First-principles data

Crystal & Functional & Calculated band-gap energy [eV] & experiment \\
\hline
perite (BiPbO$_{2}$Cl) & HSE & 3.08 & optical gap 2.45 eV (at an unstated temperature, by diffuse reflectance, on a powder) \\